Computed values

Formula  Space group  System  experimental value  Functional  Remark  Result
Heusler Ru2MnGa  Fm-3m  -  -  vdW-DF-cx  -  spin contribution to the Mn magnetic moment 2.53 μB
LiF  -  with r2SCAN cell and atomic positions  refractive index = 1.36 (at 3500 nm)  r2SCAN with independent particles and G0W0's gap, at long wavelengths  -  refraction index 1.34; linear birefringence 0.000
triclinic K$_2$Au$_2$SnS$_4$  P-1  after r2SCAN+rVV10 structural relaxation  band gap = 2.78 eV  r2SCAN+rVV10 with independent particles and HSE06's gap, where absorption reaches 1 per μm  by direct transitions alone, 0.47 eV above the indirect gap  theoretical E$_g$,opt 3.14 eV
cubic Mg$_2$Ge  -  -  shear modulus = 46.9 GPa (single crystal, isotropic average of measured single-crystal elastic constants), C11 = 117.9 GPa (sound velocities), C12 = 23 GPa  r2SCAN0  -  effective isotropic shear modulus μ 52.2 GPa; polycrystalline Young's modulus E 121 GPa; Poisson coefficient ν in the isotropic approximation 0.154; c$_{11}$ 130 GPa; c$_{12}$ 22.0 GPa; c$_{13}$ 22.0 GPa
rhombohedral Na$_3$Sn$_2$ClF$_6$  R-3c  -  -  r2SCAN+rVV10, corrected for spin-orbit coupling  -  formation energy per atom -2.60 eV per atom
α-NaFeO2-type KBiSe$_2$  -  -  volume = 30.22 Å³/atom (298 K, diffraction)  vdW-DF3-opt2  -  volume 30.0 Å³/atom
NaCl-type ThN  -  -  a = 5.158 Å (NaCl-type, 298 K, recommended average)  r2SCANh  -  unit-cell edge length a 5.161 Å
monoclinic NiP$_2$  C2/c  -  formation enthalpy = -40 kcal/mol (298 K)  optB88-vdW  -  formation energy per atom -0.38 eV per atom
rock-salt NaBr  Fm-3m  -  cohesive energy = 3.05 eV per atom (from formation heats)  r2SCAN meta-GGA  -  atomisation energy per atom 3.01 eV per atom
hexagonal LaBr$_3$  P6$_3$/m  -  a = 7.97, c = 4.51 Å (Y(OH)3 type)  MS2  -  unit-cell edge length a 8.026 Å; c 4.504 Å
orthorhombic NaBaP$_3$O$_9$  P2$_1$2$_1$2$_1$  with r2SCAN cell and atomic positions  -  r2SCANh  -  theoretical energy gap 7.23 eV
Bi2Hg3S2Cl8  C2/m  -  volume = 26.40 Å³/atom (293 K, diffraction)  DFT-LDA  -  volume 25.1 Å³/atom